Calculated properties

AlB2-type ScB2 (space group No. 191), [11-20]–[0001] shear strain: +3% / r²SCAN / electronic density of states near the Fermi level (within about 0.2 eV) 0.281 states/eV per atom / mean magnitude of the group velocity on the Fermi surface 6.298 10⁵ m/s / directionally averaged bare plasma frequency 5.576 eV / direction-averaged ρλ 10.60 10⁻¹⁶ Ω m² / strain energy E_s 5.338 meV atom⁻¹ / shear component of the stress tensor 5.684 GPa
perovskite CsCaF3 / HSE06@PBE / theoretical lowest direct band-gap energy E_dir 9.377 eV
BeZnS2 (space group P3m1), +2% uniaxial strain along [0001], other dimensions held / PBEsol / CBM effective mass 0.50 m₀
KLiSe (space group P4/nmm) / HSE06 / theoretical lowest direct band-gap energy E_dir 3.698 eV
ZnGeN2 (space group No. 166) / PBE / Hill-averaged shear modulus G_H 75.54 GPa / E_VRH 199.2 GPa / second-order elastic constant C11 390.0 GPa / second-order elastic constant C12 105.4 GPa / second-order elastic constant C13 70.61 GPa
HfSiC2 (space group No. 156), +1.6% (0001) biaxial strain / PBE / CBM effective mass 0.32 m₀
TiWN2 (space group P-6m2), on the lattice of HfWN2 / WC / theoretical VBM–CBM gap 0.0 eV
zinc-blende BeS, pressure: 3 GPa / HSE06@PBE / theoretical lowest direct band-gap energy E_dir 6.845 eV
wurtzite BP, +1% (0001) biaxial strain / GFN1-xTB (tight binding) / theoretical lowest direct band-gap energy E_dir 2.594 eV [expt.: BP (F-43m): smallest direct gap = 4.25 eV (film, photo- and electroreflectance)]
MgZnSe2 (space group P3m1) / LDA / CBM effective mass 0.12 m₀
AlB2-type HfB2 / PBE (remark: without LO-TO splitting) / ω_max(Γ) 801 1/cm
VWN2 (space group Imm2) / PBEsol / electron-phonon resistivity at 300 K 13 uOhm cm